{"formula": "CsCl-type YRh", "case": "(110) slab, 14.4 Å slab", "xc": "rev-vdW-DF2", "vacuum work function [eV]": 3.83}
{"formula": "TiGaSb", "sg": "Fdd2", "case": "(100) surface, 7.9 Å film", "xc": "rev-vdW-DF2", "vacuum work function [eV]": 4.35}
{"formula": "LaNiC2", "sg": "Amm2", "case": "(010) surface, 4.6 Å film", "xc": "DFT (r2SCAN)", "vacuum work function [eV]": 3.25}
{"formula": "AuCuSb2", "sg": "P-3m1", "case": "(10-10) surface, 11.3 Å film", "xc": "DFT (PBE)", "vacuum work function [eV]": 4.34}
{"formula": "ZrNbN2", "sg": "P-6m2", "case": "(11-20) slab, 6.1 Å slab", "xc": "DFT (PBE)", "vacuum work function [eV]": 3.74}
{"formula": "FeTa2O6", "sg": "P42/mnm", "case": "(100) surface, 7.2 Å film", "xc": "DFT (PBEsol)", "vacuum work function [eV]": 5.21}
{"formula": "ordered Sn0.5Ge0.5Se2", "sg": "P2/m", "case": "sheet, 2 layers thick", "xc": "PBE+D3(BJ)", "remark": "doubtful", "vacuum work function [eV]": 5.67}
{"formula": "ScNbSi4", "sg": "Amm2", "case": "(010) slab, 5.5 Å slab", "xc": "DFT (PBE)", "vacuum work function [eV]": 4.39}
{"formula": "IrCoCdSi", "sg": "P4mm", "case": "(110) slab, 8.0 Å slab", "xc": "DFT (r2SCAN)", "remark": "doubtful", "vacuum work function [eV]": 4.66}
{"formula": "ordered PdSn0.5Ge0.5", "sg": "Pmn21", "case": "(100) slab, 3.6 Å slab", "xc": "r2SCAN+rVV10", "vacuum work function [eV]": 4.59}
{"formula": "ThMn2Ge2", "sg": "I4/mmm", "case": "(100) slab, 8.0 Å slab", "xc": "DFT (r2SCAN)", "remark": "doubtful", "vacuum work function [eV]": 4.09}
{"formula": "CoNiSi2", "sg": "Pmn21", "case": "(010) slab, 10.4 Å slab", "xc": "DFT (PBEsol)", "vacuum work function [eV]": 4.99}
{"formula": "C", "sg": "R-3m", "case": "sheet, 4 layers", "xc": "rVV10", "vacuum work function [eV]": 4.32, "measured": "C (graphene monolayer, P63/mmc): work function = 4.4 eV (monolayer, UPS)"}
{"formula": "W2Mo", "sg": "Cmme", "case": "(110) slab, 6.4 Å slab", "xc": "DFT (r2SCAN)", "vacuum work function [eV]": 4.34}
{"formula": "LaB12", "sg": "Fm-3m", "case": "(001) surface, 3.8 Å film", "xc": "DFT (r2SCAN)", "vacuum work function [eV]": 4.95}
{"formula": "IrCo6", "sg": "R-3", "case": "(10-11) surface, 12.5 Å film", "xc": "DFT (PBEsol)", "vacuum work function [eV]": 4.47}
{"formula": "NaTl-type LiZn", "sg": "Fd-3m", "case": "(111) slab, 14.0 Å slab", "xc": "DFT (PBE)", "vacuum work function [eV]": 4.00}
{"formula": "NiAl3", "sg": "P21/m", "case": "(010) slab, 4.3 Å slab", "xc": "DFT (PBEsol)", "vacuum work function [eV]": 4.46}
{"formula": "RuCoGaAl", "sg": "P4mm", "case": "(110) slab, 8.4 Å slab", "xc": "DFT (PBE)", "vacuum work function [eV]": 4.77}
{"formula": "TaNb2Al9", "sg": "Immm", "case": "(001) slab, 17.2 Å slab", "xc": "DFT (r2SCAN)", "vacuum work function [eV]": 4.36}
{"formula": "InBi", "sg": "P4/nmm", "case": "(100) slab, 7.3 Å slab", "xc": "DFT (PBE)", "vacuum work function [eV]": 4.05}
{"formula": "half-Heusler ScAuSn", "sg": "F-43m", "case": "(110) surface, 20.7 Å film", "xc": "DFT (PBE)", "vacuum work function [eV]": 4.04}
{"formula": "vacancy-ordered double perovskite Rb2WCl6", "sg": "Fm-3m", "case": "(111) surface, 17.0 Å film", "xc": "DFT (PBEsol)", "vacuum work function [eV]": 4.00}
{"formula": "B11 TiCu", "case": "(100) slab, 7.8 Å slab", "xc": "DFT (PBE)", "vacuum work function [eV]": 3.55}
{"formula": "W2MoSi6", "case": "(100) film, thickness ≈ 12 Å, indexed as {112} in the underlying tetragonal cell, Ge substituted for the outermost Si", "xc": "DFT (PBE)", "vacuum work function [eV]": 4.58}
{"formula": "TiOCl", "sg": "Pmmn", "case": "sheet, 2 layers", "xc": "DFT-LDA", "remark": "doubtful", "vacuum work function [eV]": 5.39}
{"formula": "CuAl2-type Ta2Ni", "case": "(101) slab, 3.8 Å slab", "xc": "DFT (PBE)", "vacuum work function [eV]": 4.23}
{"formula": "D023 ZrAl3", "sg": "I4/mmm", "case": "(100) surface, 8.0 Å film", "xc": "DFT (r2SCAN)", "vacuum work function [eV]": 4.32, "measured": "ZrAl3 (phase not stated): work function = 3.31 eV (1400 K, approximate)"}
{"formula": "ordered Mg0.6Zn0.4O", "sg": "C2/m", "case": "(100) slab, 4.3 Å slab", "xc": "DFT (r2SCAN)", "vacuum work function [eV]": 5.26}
{"formula": "BaAlSi", "sg": "P-6m2", "case": "(11-20) slab, 4.3 Å slab", "xc": "DFT (PBEsol)", "vacuum work function [eV]": 3.10}
{"formula": "LiFeP", "sg": "P4/nmm", "case": "(100) slab, 7.3 Å slab", "xc": "rSCAN", "remark": "doubtful", "vacuum work function [eV]": 4.37}
{"formula": "FeSi", "case": "(10-10) film, ~7 Å thick, outermost Si replaced by Ge", "xc": "DFT-LDA", "remark": "doubtful", "vacuum work function [eV]": 4.64}